KMgBi (P4/nmm): calculated and measured properties

Lattice thermal conductivity at 300 K
- calculated, PBEsol: 2.387 W/(m K)
- calculated, PET-MAD-S 1.6 (machine-learned potential): 2.887 W/(m K)
- calculated, Boltzmann equation in r²SCAN: 2.8 W/(m K)
- calculated, r²SCAN+rVV10: 3.2 W/(m K)
- calculated, r²SCAN: 2.858 W/(m K)
- measured: 3.4 W/(m K) (thermal conductivity, single crystal, in the basal plane, 300 K, steady-state heater and sink)

Debye temperature
- calculated, PBEsol: 177.1 K
- calculated, r²SCAN+rVV10: 185 K
- calculated, PW91: 174.9 K
- calculated, r²SCAN: 182.7 K
- calculated, PET-OMat-S (machine-learned potential): 167.5 K
- calculated, LDA: 186.4 K
- calculated, RPBE: 165.6 K
- calculated, PET-OMAD-S (machine-learned potential): 170.1 K
- calculated, PBEsol+SOC: 171.7 K
- measured: 212 K (single crystal, calorimetric, T^3 term of heat capacity)

Band gap
- calculated, PBE: 0.46 eV
- calculated, GW (G0W0 from LDA): 0.75 eV
- calculated, MN15-L: 0.59 eV
- calculated, LDA: 0.53 eV
- calculated, mTASK: 2.91 eV
- calculated, GW (G0W0 from PBE): 0.85 eV
- calculated, r²SCAN: 0.96 eV
- calculated, HSE06: 1.00 eV
- calculated, PBEsol: 0.46 eV
- calculated, HSE06 with spin-orbit coupling: 0.37 eV
- calculated, LAK: 0.55 eV
- calculated, GLLB-SC: 1.67 eV
- calculated, GW (G0W0 from r²SCAN): 1.31 eV
- calculated, PBE0: 1.63 eV
- measured: 0.02 eV (single crystal, 5.2 K, scanning tunnelling spectroscopy)